Calculated properties

Tl$_{2}$GeI$_{4}$ (P2$_{1}$2$_{1}$2, no. 18) / DFT-r2SCAN / volume: 42 Å3/atom
MgAl$_{2}$ (Immm, no. 71) / DFT-r2SCAN / volume: 18 Å3/atom
Zr$_{5}$CuBi$_{3}$ (P6$_{3}$/mcm, no. 193) / DFT-r2SCAN / volume: 22 Å3/atom [measured: volume = 22.81 Å³/atom (293 K, diffraction)]
R-Nb$_{2}$O$_{5}$ (C2/m, no. 12) / r²SCAN+rVV10 / volume: 14 Å3/atom [measured: volume = 14.64 Å³/atom (diffraction)]
Li2MgPd (Fm-3m) / DFT-r2SCAN / volume: 15 Å3/atom
L12 YPt$_{3}$ / DFT-r2SCAN / volume: 17 Å3/atom [measured: volume = 16.93 Å³/atom (diffraction)]
Cs2Li2TiO4 (P-1) / DFT-HSE06 / volume: 17 Å3/atom
Ra$_{3}$Ga$_{3}$NbSi$_{2}$O$_{14}$ (P1, no. 1) / DFT-r2SCAN / volume: 15 Å3/atom